PBE predicts that a sheet of AgBiCl$_4$ (+4% uniaxial strain along the shortest lattice vector, other dimensions fixed) (remark: doubtful) has a hole effective mass (harmonic mean over directions) of 1.700 m_e.
PBE predicts that Co3Ni2Si10 in I4/mmm has a lattice parameter along the a axis of 3.799 angstrom, a cell parameter along the c axis of 26.91 angstrom, a ρ of 4.917 g/cc and a mean NN distance of 2.315 angstrom.
HSE06 gives tetragonal HfO₆RuSr₂ in #87 a largest local magnetic moment (spin contribution) of 1.168 μB.
PBEsol gives rhombohedral Zn$_2$HfSnO$_6$ in R3, no. 146 an average volume per atom of 11.4 Å³/atom.
r2SCAN predicts that EuGe2-type barium silicide (shear strain of +4.5% between the [11$\bar{2}$0] and [0001] directions) has an electronic DOS in a window of about ±0.2 eV centered on the Fermi energy of 0.283 states/eV per atom, an E(ε) − E(0) of 8.333 meV per atom and a shear component of the stress tensor of 2.303 GPa.
r2SCAN+D3(BJ) gives a sheet of bismuth(III) telluride a computed bandgap energy of 1.34 eV.
PBE predicts that 4H-strontium manganese trioxide in P6$_3$/mmc, no. 194 (+2.4% uniaxial deformation along [1$\bar{1}$00]) (remark: not the ground state) has a largest local magnetic moment (spin contribution) of 2.600 μB. When unstrained SrMnO3 (cubic perovskite, Pm-3m) is measured, the ordered moment is 2.6 μB (for Mn).
RPBE predicts that antifluorite Li2Te in Fm-3m (at 2 GPa) has an average volume per atom of 22.3 Å³/atom. In experiments on Li2Te (Fm-3m) at ambient pressure, the volume is 22.93 Å³/atom (diffraction).
PBEsol gives Mg3ZnO4 in R-3m an energy difference ΔE with respect to the P4/mmm phase of 2.52 meV per atom.
PBE+U gives Li4Ag2CoO4 in P42/nmc a lattice parameter along the a axis of 7.036 angstrom and a cell parameter along the c axis of 5.459 angstrom.
HSE06@PBE predicts that PbSiO3 in Pm-3m (+1.6% biaxial strain in the (111) plane, other dimensions held) has a computed direct band gap of 4.319 eV.
vdW-DF gives monoclinic yttrium orthoniobate in P2$_1$/c, no. 14 (remark: doubtful: it includes the strain energy of another functional's geometry) a formation energy of -3.32 eV atom⁻¹.
r2SCAN predicts that monoclinic Cu$_2$CdSnO$_4$ in C2/m, no. 12 ((001) biaxial strain, ε = +1.5%) has a longest Sn bond length in the first coordination shell of 2.140 angstrom and a relative change in the (001) interplanar spacing of -1.614 %.
rVV10 predicts that InBiS2 in P-6m2 has an average volume per atom of 30.1 Å³/atom.
PBEsol gives tetragonal RuRhAl$_2$ in P4/mmm, no. 123 (remark: without LO-TO splitting) a highest-frequency Γ mode without LO–TO splitting of 357 1/cm.
LDA gives monoclinic TaPtS$_4$ in P2/m, no. 10 (under 1 GPa pressure) an average volume per atom of 18.0 Å³/atom.
r2SCAN gives Hf3Nb3C4 in P3m1 (at 7.5 GPa) an average volume per atom of 13.7 Å³/atom.
LDA gives rhombohedral In$_3$AlO$_6$ in R3, no. 146 ((10$\bar{1}$0) biaxial strain, ε = +1%) a cell parameter along the c axis of 14.07 angstrom, a ρ of 6.810 g/cc, a mean NN distance of 1.985 angstrom, a shortest center-to-vertex distance in the O coordination polyhedron of 1.903 angstrom, a longest O bond length in the first coordination shell of 2.278 angstrom and a relative change in the (10$\bar{1}$0) interplanar spacing of -0.836 %.
PBE+D3(BJ) predicts that hexagonal diamond Sn in P63/mmc (remark: doubtful) has an electronic DOS in a window of about ±0.2 eV centered on the Fermi energy of 0.046 states/eV per atom.
r2SCAN predicts that CoF2 in P42/mnm has an average volume per atom of 11.5 Å³/atom. In experiments on it, the volume is 11.68 Å³/atom (293 K, diffraction).
PBEsol predicts that monoclinic WO3 in P21/c (+2% uniaxial strain along [100]) has a computed bandgap energy of 1.09 eV. Measurements on WO3 (P21/c) find a band gap of 2.6 eV (n-type).
PW91 predicts that rhombohedral ZnTlAlO$_4$ in R3m, no. 160 has a computed direct band gap of 0.930 eV.
r2SCAN predicts that rhombohedral sodium yttrium chloride in R$\bar{3}$, no. 148 has a ρ of 2.343 g/cc, a mean NN distance of 2.675 angstrom, a lattice parameter along the a axis of 6.966 angstrom, a cell parameter along the c axis of 18.75 angstrom and a closest interatomic contact involving yttrium of 2.642 angstrom. As measured, Na3YCl6 (R-3) has a = 6.973, c = 18.684 Å (diffraction structure refinement).
PBE predicts that tetragonal SrAl$_2$TiO$_6$ in P4/mmm, no. 123 has an average volume per atom of 10.2 Å³/atom.